{"formula": "Bi2SeSTe", "sg": "Cm", "xc": "HSE06+D3(BJ)", "volume [Å³/atom]": 28.0}
{"formula": "Ba2Pt2SnSbGe4", "sg": "Amm2", "xc": "HSE", "volume [Å³/atom]": 23.4}
{"formula": "hcp Al", "case": "uniaxial strain ε = -0.8% along [0001]", "xc": "GGA-PBEsol", "volume [Å³/atom]": 16.2, "lab value": "unstrained Al (Fm-3m): volume = 16.41 Å³/atom (diffraction)"}
{"formula": "RuO2", "sg": "P42/mnm", "case": "+3% biaxial strain in the (110) plane", "xc": "DFT-LDA", "volume [Å³/atom]": 10.5, "lab value": "unstrained RuO2 (P42/mnm): volume = 10.45 Å³/atom (diffraction)"}
{"formula": "rhombohedral TaSe2", "sg": "R-3m", "xc": "r2SCAN+D3(BJ)", "volume [Å³/atom]": 22.4, "lab value": "TaSe2 (P63/mmc): volume = 21.67 Å³/atom (diffraction)"}
{"formula": "HfZrMoCu", "sg": "P4mm", "xc": "r²SCAN", "volume [Å³/atom]": 17.8}
{"formula": "trigonal Al3As2Sb", "sg": "P3m1", "xc": "r²SCAN", "volume [Å³/atom]": 25.0}
{"formula": "CuAu-ordered InCuS2", "sg": "P-4m2", "xc": "r²SCAN", "volume [Å³/atom]": 21.2, "lab value": "InCuS2 (I-42d): volume = 21.20 Å³/atom (diffraction)"}
{"formula": "Ir2PtNi", "sg": "I-4m2", "xc": "BEEF-vdW", "volume [Å³/atom]": 14.1}
{"formula": "orthorhombic Al3PtWTi", "sg": "Amm2", "xc": "r²SCAN", "volume [Å³/atom]": 15.0}
{"formula": "rhombohedral In3BP4", "sg": "R3m", "xc": "vdW-DF-cx", "volume [Å³/atom]": 22.6}
{"formula": "orthorhombic WNb", "sg": "Cmmm", "xc": "OFR2", "volume [Å³/atom]": 16.5}
{"formula": "orthorhombic Si2N2O", "sg": "Cmc2_1", "case": "(100) biaxial strain, ε = +1.6%", "xc": "PET-MAD-S 1.6 (machine-learned potential)", "volume [Å³/atom]": 12.2, "lab value": "unstrained Si2N2O (Cmc21): volume = 11.70 Å³/atom (diffraction)"}
{"formula": "InGaPAs", "sg": "Pmn21", "xc": "MS1", "volume [Å³/atom]": 24.4}
{"formula": "trigonal HgZn2Mg3S6", "sg": "P3m1", "xc": "r2SCAN+rVV10", "volume [Å³/atom]": 21.9}
{"formula": "monoclinic Ir5Mo", "sg": "P2/m", "xc": "HSE", "volume [Å³/atom]": 14.2}
{"formula": "monoclinic In6TeS5", "sg": "Cm", "xc": "PET-OMAD-S+D3(BJ) (machine-learned potential)", "volume [Å³/atom]": 26.3}
{"formula": "tetragonal Zr2La2O5Se2", "sg": "I4/mmm", "case": "at p = 6 GPa", "xc": "HSE", "volume [Å³/atom]": 17.8}
{"formula": "tetragonal scheelite BiVO4", "sg": "I41/a", "case": "+2% uniaxial strain along [001]", "xc": "r²SCAN", "volume [Å³/atom]": 12.8, "lab value": "unstrained BiVO4 (Pbcn): volume = 13.44 Å³/atom (diffraction)"}
{"formula": "monoclinic Pb3C2Ge", "sg": "Cm", "xc": "HSE", "volume [Å³/atom]": 22.2}
{"formula": "rhombohedral NbSc2LiO6", "sg": "R3", "xc": "HSE", "volume [Å³/atom]": 11.6}
{"formula": "SrSbPO6", "sg": "P312", "xc": "SevenNet-0 (machine-learned potential)", "volume [Å³/atom]": 13.1}
{"formula": "orthorhombic PbCa2Sb2", "sg": "Immm", "xc": "MACE-MPA-0 (machine-learned potential)", "volume [Å³/atom]": 30.7}
{"formula": "cubic IrMoGe", "sg": "F-43m", "xc": "DFT-LDA", "volume [Å³/atom]": 16.7}